Simulation summary

Compound; Symmetry; Case; Functional; Remark; Formation energy per atom [eV per atom]; experimental value
InSb3Te6; Pm; two-dimensional structure, 1 layer; PBE+D3(BJ); -; -0.06; -
LuScTaNbO8; P2; -; GGA-PBEsol; -; -3.25; -
SnSb2Te4; R-3m; two-dimensional structure, 1 layer; r2SCAN+rVV10; -; -0.13; -
ordered In0.5Al0.25Ga0.25Te; P3m1; -; rev-vdW-DF2; -; -0.31; -
Sn5SiGe6; P31m; -; PW91; doubtful: it includes the strain energy of another functional's geometry; 0.05; -
SiAs2O7; P63/m; -; GGA-PBE; -; -1.53; -
HgTe; F-43m; -; GGA-PBEsol; -; -0.15; formation enthalpy -7.6 kcal/mol (298 K)
ordered BiSBr0.75Cl0.25; Pm; -; PET-MAD-S 1.6+D3(BJ) (machine-learned potential); -; -0.82; -
MgZnHf2O6; R3; -; GGA-PBEsol; -; -2.92; -
KPb2; Fd-3m; -; PET-OMat-S (machine-learned potential); -; -0.18; -
ordered Na0.75Li1.25O; P-43m; -; PBEsol+D3(BJ); -; -1.59; -
Ga2S3; R-3c; -; PET-OMat-S (machine-learned potential); -; -0.48; Ga2S3 (Cc): formation enthalpy -516 kJ/mol, or -1.07 eV/atom (298 K, thermochemical tables)
BaSrLiReO6; F-43m; -; DFT-LDA; -; -2.86; -
ordered Cd0.5Zn0.5Al2O4; F-43m; -; MACE-MPA-0 (machine-learned potential); -; -2.67; -
RhCo; P-6m2; -; DFT-LDA; doubtful: it includes the strain energy of another functional's geometry; 0.09; -
InGaAl4P6; C222; -; GGA-PBEsol; -; -0.48; -